ZnMnTe2 (C2/m, no. 12) | DFT (PBE) | magnetic moment: 0.00 μB/atom
BiScO3 (bismuth scandium oxide) (R3c, no. 161), (0001) in-plane biaxial strain of -1.5% | DFT (PBE) | energy relative to the unstrained cell: 5.589 meV/atom | mean in-plane stress, positive in tension: -4.313 GPa
SnGeN2 (Ima2, no. 46) | DFT (PBE) | theoretical band gap: 0.69 eV
NaThCuS3 (Cmcm, no. 63) | DFT (PBEsol) | bulk modulus: 38 GPa
SnPtS4, sheet | DFT (PBEsol) | hole mass (harmonic mean over directions): 0.456 m_e
Mg3P2 (trimagnesium diphosphide) (P-3m1, no. 164), ε_biax = +1% in the (0001) plane, all other strains zero | PET-OMat-S (machine-learned potential) | energy relative to the unstrained cell: 2.021 meV/atom | mean in-plane stress, positive in tension: 1.609 GPa
AuAlO2 (P4/mmm, no. 123) | PBE+D3(BJ) | density: 8.439 g/cm³ | mean distance to the nearest neighbour: 2.015 Å | lattice constant a: 3.611 Å | lattice constant c: 3.863 Å | mean distance from the Al site to its 4 nearest neighbours: 1.806 Å
Bi2Pd (I4/mmm) | optB88-vdW | elastic Debye temperature: 122.5 K [experimental value: Debye temperature 138 K (tetragonal beta phase, single crystal, calorimetric, relaxation calorimetry)]
HfSiC2 (P3m1, no. 156) | r2SCAN meta-GGA (remark: doubtful: it includes the strain energy of another functional's geometry) | formation energy: -0.17 eV/atom
ZrTiO4 (P2/c), +1% biaxial strain in the (010) plane | DFT (PBEsol) | volume: 12.9 Å³/atom
TaNbRu2 (P4mm, no. 99), (110) in-plane biaxial strain of +1.5% | PET-OMat-S (machine-learned potential) | volume: 16.4 Å³/atom
Au4In7Bi (Amm2, no. 38) | DFT (PBEsol) | theoretical band gap: 0.00 eV
Ge3Si3N8 (R3, no. 146) | DFT-LDA | formation energy: -0.79 eV/atom
ScAlN2 (R-3m, no. 166), uniaxial [11-20] strain of +3% | rSCAN | volume: 10.0 Å³/atom
MnO (manganous oxide) (R-3m, no. 166) | DFT (PBEsol) | highest zone-centre vibration of the computed cell: 433.1 cm⁻¹ | largest spin moment on one atom: 4.263 μB [experimental value: ordered moment 4.7 μB (NaCl type, rhombohedrally distorted, for Mn)]
In2PAs (Pmn21, no. 31), uniaxial [100] strain of +0.5% | DFT (PBE) | longest distance from In to its first shell of neighbours: 2.669 Å | mean transverse strain: -0.141 %